GeSiO$_4$ (Cmmm, no. 65), (010) slab, 12.4 Å thick by LAK → ionization energy 8.21 eV
2H-CuInO$_2$ (P6$_3$/mmc, no. 194), (11$\bar{2}$0) slab, 5.0 Å thick by PBEsol+D3 → ionization energy 4.66 eV
rock salt PbS, (110) slab, 4.2 Å thick by HSE06@PBE → ionization energy 5.32 eV; vs experiment: PbS (Fm-3m): ionisation energy = 5 eV (photoemission threshold)
Ge$_2$SSe (P2$_1$/m, no. 11), sheet, 2L by DFT (LDA) → ionization energy 4.56 eV; vs experiment: Ge2SSe (alloy, Pnma): ionisation energy = 5.6 eV (XPS)
Mg$_2$ZnO$_3$ (Immm, no. 71), (010) slab, 4.3 Å thick by PBE+D4 → ionization energy 5.06 eV
AgTcO$_4$ (I4$_1$/a, no. 88), (001) slab, 11.1 Å thick by DFT (LDA) → ionization energy 7.09 eV
PbSe (Cmcm, no. 63), sheet, 4L by rev-vdW-DF2 → ionization energy 4.63 eV
MgInAlO$_4$ (R3m, no. 160), (11$\bar{2}$0) slab, 6.6 Å thick by DFT-PBE → ionization energy 5.76 eV
SnSiS$_2$Se$_2$, sheet by DFT-HSE06 (remark: doubtful) → ionization energy 6.28 eV
Al6SbAs5 (P31m), (10-10) surface, 18.3 Å film by DFT-PBE → ionization energy 5.00 eV
chalcopyrite AgGaSe2 (I-42d), (110) surface, 8.4 Å film by DFT-PBE → ionization energy 5.64 eV
SnSi$_5$ (P3m1, no. 156), (11$\bar{2}$0) slab, slab thickness 8.0 Å, H-passivated by DFT-PBE → ionization energy 4.72 eV
RhTaO$_4$ (I4$_1$md, no. 109), (110) slab, 4.7 Å thick by revTPSS → ionization energy 7.17 eV
PbSnSe$_2$ (P4/nmm, no. 129), (100) slab, 4.3 Å thick by DFT-HSE06 → ionization energy 5.13 eV
Ga2Al3As5 (R3m), (11-20) surface, 8.1 Å film by DFT-PBEsol → ionization energy 5.14 eV
NiSnBr$_6$ (R3, no. 146), sheet, 1L nanosheet by HSEsol → ionization energy 7.74 eV
Sc4SeS5, sheet by DFT-PBE (remark: doubtful) → ionization energy 6.50 eV
In3PAsSb (Imm2), (010) surface, 6.5 Å film by DFT-PBEsol → ionization energy 4.70 eV
Sb$_2$SeTe$_2$, neutral V$_{Te}$ center in a sheet, 35-atom simulation cell by LAK (remark: doubtful) → ionization energy 4.51 eV
Bi$_2$Sb$_2$SeTe$_2$S$_3$, sheet by DFT-r2SCAN → ionization energy 5.51 eV
layered hexagonal AlN, (10$\bar{1}$0) slab, 17.2 Å thick by DFT-PBEsol → ionization energy 4.63 eV; vs experiment: AlN (P63mc): ionisation energy = 9.5 eV (air-exposed epitaxial film, unchanged after sputter and anneal, synchrotron ARUPS)
GeSe, S$_{Se}$ center in a sheet, substitution level 1/18 by DFT-PBE → ionization energy 4.53 eV
Sb$_4$SeTe$_5$ (Cm, no. 8), (010) slab, 4.2 Å thick by DFT-PBEsol → ionization energy 4.85 eV
C (R$\bar{3}$, no. 148), (10$\bar{1}$1) slab, slab thickness 4.0 Å, H-passivated by HSE06@PBE → ionization energy 5.34 eV
BiSb$_3$Se$_3$Te$_3$ (Cm, no. 8), sheet, 1L nanosheet by DFT (LDA) (remark: doubtful) → ionization energy 5.04 eV
TiBi$_2$AlO$_6$ (R$\bar{3}$, no. 148), (11$\bar{2}$0) slab, 5.5 Å thick by DFT (LDA) → ionization energy 3.90 eV
bulk Janus 3R-MoSSe, sheet, 4L by DFT (LDA) (remark: doubtful) → ionization energy 6.01 eV
rhombohedral CrCl$_3$, sheet, 2L by DFT-HSE06 → ionization energy 8.44 eV
CdHgZnSe$_3$ (P3m1, no. 156), (11$\bar{2}$0) slab, 8.6 Å thick by DFT-PBEsol → ionization energy 5.64 eV
TiO$_2$-B, (001) slab, 12.5 Å thick by DFT-r2SCAN → ionization energy 7.22 eV; vs experiment: TiO2 (P42/mnm): ionisation energy = 7.57 eV (single crystal, (001) face, UPS work function plus XPS valence-band edge)
Sn3PtS2Se6, sheet by DFT (LDA) (remark: doubtful) → ionization energy 6.02 eV
InSb$_3$Te$_6$, sheet by DFT (LDA) (remark: doubtful) → ionization energy 5.14 eV